InS (space group Pnnm), (100)-plane biaxial strain: -2.4%
functional: r2SCANh
remark: doubtful: the result may owe much to the strain of another method's geometry
computed lowest direct bandgap: 2.820 eV
expt.: unstrained InS (orthorhombic, Pnnm): smallest direct gap = 2.58 eV (single crystal, 10 K, optical absorption)

Sr2HfPtO6 (space group C2/m)
functional: SOGGA11-X
computed lowest direct bandgap: 5.907 eV

cubic CsTaO3
functional: r2SCAN50
computed lowest direct bandgap: 6.052 eV

Sc2GaN3 (space group C2/m)
functional: evGW@r2SCAN
computed lowest direct bandgap: 2.427 eV

CdZn4S4Te (space group R3m)
functional: HSE06
computed lowest direct bandgap: 1.015 eV
hole eff. mass (directional harmonic avg.): 0.325 m_e

γ-InSe
functional: LDA
computed lowest direct bandgap: 0.180 eV
expt.: smallest direct gap = 1.35 eV (rhombohedral)

PbZnSe2 (space group Pmn21)
functional: PBEsol
computed lowest direct bandgap: 1.331 eV

CdCN2 (space group I-4m2)
functional: PBEsol
computed lowest direct bandgap: 3.178 eV